DFT results

We ran r2SCAN+D3(BJ) on TiSnPtSe₆ (No. 156) and found that its formation energy per atom is -0.71 eV per atom. We ran HSE06 on ordered Ba₀.₅Ca₀.₅Au₂Si₂ (No. 65) and found that its density of states within about 0.2 eV of the Fermi energy is 0.278 states/eV per atom. We ran LDA on MgCdSSe (P4/mmm) and found that its lowest optical phonon frequency at Γ (imaginary shown as negative) is 64.57 cm-1. We ran rVV10 on MnGa4 (Im-3m) (+2% biaxial strain in the (111) plane) and found that its calculated bandgap energy is 0.00 eV. Experiment gives unstrained MnGa4 (Im-3m) a band gap of 0 eV (a metal, no gap).